Simulation summary

compound; space group; system; theory; remark; maximum zone-center phonon frequency (no LO-TO splitting) [1/cm]; experiment
willemite-II Si3N4; -; under 8 GPa pressure; WC; without LO-TO splitting; 956; Si3N4 (P63/m) at ambient pressure: highest zone-centre phonon 1047 cm⁻¹ (Raman)
CdHgZnS3; P3m1; -; Stillinger-Weber (force field); without LO-TO splitting; 444; -